Simulation summary

r2SCAN+rVV10 run on Ga2AlAsS3 (space group Cm) finished: V/N = 22.1 Å3/atom
r2SCAN+rVV10 run on monoclinic Sc₃AsTe₃ (space group P2₁/m) finished: V/N = 26.7 Å3/atom
r²SCAN run on NiZnAl4 (space group I41/amd) finished: V/N = 16.0 Å3/atom
r2SCAN+rVV10 run on rhombohedral YI₃ (space group R3̄) finished: V/N = 42.2 Å3/atom [experiment: volume 42.23 Å³/atom (293 K, diffraction)]
r²SCAN run on rhombohedral CaPb₂Sb₂ (space group R3̄m) finished: V/N = 33.7 Å3/atom
r²SCAN run on cubic Ca₄CuIn₁₂ (space group Im3̄m) finished: V/N = 25.1 Å3/atom
r²SCAN run on monoclinic ScIrO₄ (space group P2/c) finished: V/N = 11.3 Å3/atom
r²SCAN run on cubic FeN (space group F4̄3m) finished: V/N = 10.9 Å3/atom [experiment: volume 9.99 Å³/atom (diffraction)]
r²SCAN run on rhombohedral Cu₂TcI₆ (space group R3̄) finished: V/N = 33.9 Å3/atom
r²SCAN run on MgBeO2 (space group P3121) finished: V/N = 8.7 Å3/atom
HSE run on Li4(OH)3Br (space group P21/m) finished: V/N = 12.2 Å3/atom [experiment: volume 12.19 Å³/atom (diffraction)]
r²SCAN run on tetragonal Ni₆GaSn (space group P4/mmm) finished: V/N = 11.8 Å3/atom
r²SCAN run on TbCrO3 (space group Pnma) finished: V/N = 11.0 Å3/atom
r2SCANh run on orthorhombic KCu₂NbS₄ (space group Ama2) finished: V/N = 23.7 Å3/atom
r2SCAN+U run on Li4Mn2Si3O10 (space group C2/c) finished: V/N = 11.0 Å3/atom
r2SCAN+U run on orthorhombic Gd₂TiO₅ finished: V/N = 13.9 Å3/atom
r²SCAN run on hexagonal HfRh₆Si₃P (space group P6̄m2) finished: V/N = 13.9 Å3/atom
r²SCAN run on hexagonal GdZnIn (space group P6₃/mmc) finished: V/N = 22.9 Å3/atom
r2SCAN+rVV10 run on tetragonal Ra₅Sb₂O₂ (space group P4/mmm) finished: V/N = 36.2 Å3/atom
r²SCAN run on tetragonal MgZn₃O₄ (space group I4/mmm) finished: V/N = 9.6 Å3/atom
r²SCAN run on Ti3SnO (space group Pm-3m) finished: V/N = 14.9 Å3/atom
HSE run on CsCrV2O7 (space group P2/c) finished: V/N = 13.4 Å3/atom
r²SCAN run on trigonal SrZn₂N₂ (space group P3̄m1) finished: V/N = 13.4 Å3/atom
r²SCAN run on CaAg2Te2 (space group P-3m1) finished: V/N = 27.6 Å3/atom
r2SCAN+U run on Ca3V2O7 (space group P21) finished: V/N = 11.5 Å3/atom
r2SCAN+rVV10 run on (NH4)2Cu(C2O4)2 (space group P21/c) finished: V/N = 9.2 Å3/atom
GGA-PBEsol run on hexagonal Zr₅Ru₁₉P₁₂ (space group P6̄2m) finished: V/N = 14.0 Å3/atom
r²SCAN run on monoclinic Ca₄Fe₉O₁₇ (space group C2) finished: V/N = 11.6 Å3/atom
r²SCAN run on monoclinic CuGaMo₂O₈ (space group C2/c) finished: V/N = 10.6 Å3/atom
r2SCAN+U run on triclinic LiMo₈O₁₂(PO₄)₈ (space group P1̄) finished: V/N = 13.5 Å3/atom
LAK run on trigonal CaZn₂P₂ (space group P3̄m1) finished: V/N = 19.6 Å3/atom [experiment: volume 19.31 Å³/atom (diffraction)]
r2SCAN+U run on triclinic Li₄V₃OF₁₁ (space group P1) finished: V/N = 10.4 Å3/atom